formula & symmetry & functional & remark & ω$_{max}$(Γ) [cm-1] & experiment \\
\hline
Cd14SnSe16 & Cm & r2SCAN+rVV10 & without LO-TO splitting & 240 & - \\
monoclinic Gd$_{2}$O$_{5}$Ti & P2$_{1}$/c & hybrid DFT (HSE06) & without LO-TO splitting & 848 & - \\
Gd2MgHfO6 & P21/m & DFT (r2SCAN) & without LO-TO splitting & 733 & - \\
triclinic Bi$_{2}$La$_{2}$Mg$_{3}$NiO$_{24}$Sr$_{4}$Ta$_{4}$ & P$\bar{1}$ & DFT (r2SCAN) & without LO-TO splitting & 802 & - \\
monoclinic O$_{4}$TeZr & P2$_{1}$/c & DFT (r2SCAN) & without LO-TO splitting & 776 & - \\
Hf3SnO8 & C2/c & DFT (r2SCAN) & without LO-TO splitting & 773 & - \\
Gd2Hf2O7 & Fd-3m & DFT (r2SCAN) & without LO-TO splitting & 791 & highest zone-centre phonon 767 cm⁻¹ (powder, Raman) \\
rhombohedral Ba$_{3}$BeO$_{4}$ & R$\bar{3}$c & DFT (r2SCAN) & without LO-TO splitting & 895 & - \\
Ba3Si2O7 & P21/c & DFT (r2SCAN) & without LO-TO splitting & 1000 & - \\
orthorhombic Ag$_{3}$CaF$_{6}$ & Cmmm & DFT (r2SCAN) & without LO-TO splitting & 428 & - \\
orthorhombic Hf$_{2}$O$_{7}$Tb$_{2}$ & Ama2 & hybrid DFT (HSE06) & without LO-TO splitting & 817 & - \\
rhombohedral Ga$_{3}$O$_{6}$Sc & R3 & PBE0 & without LO-TO splitting & 692 & - \\